Simulation summary

AlB3N2As2 (Imm2); LDA; formation energy from the elements -0.1 eV per atom
Al1 Cu1 Ir1 (Fmmm); PBEsol; formation energy from the elements -0.1 eV per atom
C1 P1 Ta2 (P6$_3$/mmc); PET-OMAD-S (machine-learned potential); V/N 13 Å3/atom
Ba2 Bi1 O6 Ta1 (P4/mmm); LDA (remark: doubtful: it includes the strain energy of another functional's geometry); formation energy from the elements -2.7 eV per atom
Sn2S3Se, sheet; LDA (remark: doubtful); electron affinity (EA) 5.5 eV
Ba1 Hf1 O6 Pb1 Sr1 (F$\bar{4}$3m); PBEsol; formation energy from the elements -2.6 eV per atom
Cd1 Hg1 S5 Zn3 (R3m), +1.6% isotropic strain within the (0001) plane; r2SCAN; perpendicular strain ε$_⊥$ along the (0001) normal -1.139 %
Hf1 O6 Zr2 (I4/mmm), at 6 gigapascals; r2SCAN; volume change -2.143 %
Al1 In1 N2 (Pna2$_1$), uniaxial ε_[010] = +2%, ε$_⊥$ = 0; PBE; electron band mass 0.17 m₀
Hf1 N2 V1 (P$\bar{6}$); r2SCAN; density 9.794 g cm⁻³; average distance from each atom to its closest neighbor 2.040 Å; length of lattice vector a 5.140 Å; c 5.723 Å; average distance from the V site to the atoms in its nearest-neighbour shell 2.056 Å
Ag1 As1 Cl1 In1 (I2$_1$2$_1$2$_1$); HSE06@PBE; theoretical E$_g$ 0.9 eV
Al7 Co1 Cu4 Ir4 (Cmm2), -0.75% isotropic strain within the (100) plane; LDA; DOS within ~0.4 eV of E$_F$ 0.440 states/eV per atom; spin polarisation near the Fermi level -35.93 %; largest local spin magnetic moment μ$_{spin}$ 1.388 μ_B; strain energy E$_s$ 1.720 meV/atom; mean in-plane stress σ$_∥$ (positive = tensile) -2.783 GPa
CdMn2O3 (C2/m), spins alternating (010) planes; LDA (remark: doubtful); DOS within ~0.4 eV of E$_F$ 0.166 states/eV per atom
S1 Se1 W1 (P$\bar{6}$m2); PBE+D3(BJ); theoretical E$_g$ 0.8 eV [measured: S1 Se1 W1 (P3m1): optical gap = 1.89 eV (film, 1 layer, 4 K, reflectance contrast and photoluminescence)]
HfVO4 (Pmc21); PET-OMat-S (machine-learned potential); bulk modulus B 77 GPa
PtNiSi (P3m1); PBE; DOS within ~0.2 eV of E$_F$ 0.394 states/eV per atom
Al3 As5 Ga1 In1 (Imm2); PBEsol; formation energy from the elements -0.3 eV per atom
Ge3 Pb1 Ru4 (R3); PET-MAD-S 1.6+D3(BJ) (machine-learned potential); single-crystal elastic constant C44 68.19 GPa
Si2 Sn1 (C2/m); PBE; theoretical E$_g$ 0.3 eV
Nb2 S3 Se1, two-dimensional crystal, biaxially strained in plane by +4.8%; PBEsol; workfunction 6.1 eV
Al1 C1 Nb1 Ti1 (P$\bar{3}$m1), P$\bar{3}$m1 atomic arrangement with 17% mixed pairs; PET-MAD-S 1.6 (machine-learned potential); energy difference ΔE with respect to the P$\bar{3}$m1 arrangement having 0% dissimilar-atom pairs -15.02 meV/atom
Ga1 N3 Y2 (I4/mmm), in the unit cell of Y$_2$InN$_3$; PBEsol; bulk modulus B 117 GPa
Hf1 O6 Pb2 Ti1 (Pmm2); PBE; lowest Γ-point phonon frequency excluding acoustic modes (imaginary reported as negative) -45.45 cm⁻¹; mean clamped-ion dielectric constant 6.291; mean long-wavelength refractive index 2.508
Ba3 N2 O12 Si6 (P$\bar{3}$), uniaxial ε_[1$\bar{1}$00] = +2%, ε$_⊥$ = 0; PBEsol; electron band mass 0.46 m₀
Al1 Ga1 In4 Se3 Te3, two-dimensional crystal, biaxially strained in plane by -0.75%; rSCAN (remark: doubtful); electron affinity (EA) 3.8 eV
O4 Ti1 W1 (P$\bar{4}$2$_1$m), +3% isotropic strain within the (001) plane; PBEsol; strain energy E$_s$ 22.73 meV/atom; mean in-plane stress σ$_∥$ (positive = tensile) 11.38 GPa
Hf4CN3 (C2/m), started as C2/m (form 2); PBEsol; V/N 12 Å3/atom
TiSi (Cmmm), +1.5% biaxial strain in the (010) plane; RPBE; DOS within ~0.2 eV of E$_F$ 0.560 states/eV per atom; strain energy E$_s$ 3.230 meV/atom; mean in-plane stress σ$_∥$ (positive = tensile) 2.506 GPa
C1 Ge2 Pb1 Si2 (P3m1); r2SCAN; V/N 19 Å3/atom
Ag1 Bi1 Br5 Cs2 I1 (I4mm); HSE06@PBE; theoretical E$_g$ 1.8 eV
MgCd3SSe3 (R3m), +5.4% shear strain between [1-100] and [11-20]; PBEsol; electron band mass 0.10 m₀
Al1 In2 N4 Y1 (P3m1), +0.75% isotropic strain within the (0001) plane; PBE; theoretical minimum direct band gap 0.736 eV